Calculated properties

orthorhombic Pd4Au3Pb [Fmmm] was studied in r2SCAN, where its ΔHf equals -0.20 eV atom⁻¹.
orthorhombic LaCrO3 [Pnma] was studied in r2SCAN+rVV10, where its ΔHf equals -3.26 eV atom⁻¹. Measurements on it find a formation enthalpy of -1536 kJ/mol, or -3.184 eV/atom (298.15 K, from solid-state cell emf measured at 875-1175 K).
Within r2SCAN, orthorhombic ScZr7 [Immm] is found to have a ΔHf of 0.01 eV atom⁻¹.
tetragonal BaCdAsF [P4/nmm] was studied in HSE06+D3, where its ΔHf equals -2.06 eV atom⁻¹.
Within HSE06, orthorhombic AgMg2GaSe4 [Pmn21] is found to have a ΔHf of -1.00 eV atom⁻¹.
Within PBEsol, A15 Cr3Ge is found to have a ΔHf of -0.17 eV atom⁻¹.
Within r2SCAN, triclinic Tm7Ta8VC16 [P-1] (spin polarization neglected) is found to have a ΔHf of -0.69 eV atom⁻¹.
BaPd3Hg2 [P6/mmm] was studied in r2SCAN, where its ΔHf equals -0.53 eV atom⁻¹.
Sc2Hf3N4 [P-3m1] was studied in r2SCAN, where its ΔHf equals -1.90 eV atom⁻¹.
pyrite-type CdSe2 was studied in r2SCAN+rVV10, where its ΔHf equals -0.47 eV atom⁻¹.
SrCa2Pt [Cmcm] was studied in r2SCAN+rVV10, where its ΔHf equals -0.57 eV atom⁻¹.
pyrochlore Bi2Ti2O7 was studied in r2SCAN, where its ΔHf equals -2.38 eV atom⁻¹.
rhombohedral HgZnS2 [R3m] was studied in r2SCAN+rVV10, where its ΔHf equals -0.55 eV atom⁻¹.
Sc3Fe2Si3 [Cmcm] was studied in r2SCAN, where its ΔHf equals -0.68 eV atom⁻¹.
Within r2SCAN, rhombohedral Fe4Co3 [R-3m] is found to have a ΔHf of -0.11 eV atom⁻¹.
tetragonal La2PtO4 [I4/mmm] (spin polarization neglected) was studied in r2SCAN, where its ΔHf equals -2.77 eV atom⁻¹.
hexagonal MgRuB [P6222] was studied in r2SCAN+rVV10, where its ΔHf equals 0.03 eV atom⁻¹.
orthorhombic Pr3Ni [Pnma] was studied in r2SCAN, where its ΔHf equals -0.14 eV atom⁻¹.
rhombohedral BaPbF6 [R-3m] was studied in HSE06, where its ΔHf equals -2.79 eV atom⁻¹.
orthorhombic Rb3InBi2 [Ibam] was studied in r2SCAN+rVV10, where its ΔHf equals -0.48 eV atom⁻¹.
tetragonal HfVGe [I4/mmm] was studied in PBEsol, where its ΔHf equals -0.67 eV atom⁻¹.
Within r2SCAN, orthorhombic SrGaH5 [Pnma] is found to have a ΔHf of -0.30 eV atom⁻¹.
Within r2SCAN, tetragonal Ba3Pd2Zn7 [I4/mmm] is found to have a ΔHf of -0.28 eV atom⁻¹.
Within r2SCAN+rVV10, monoclinic Pb4(CO3)Br6·H2O [P21/m] is found to have a ΔHf of -1.21 eV atom⁻¹.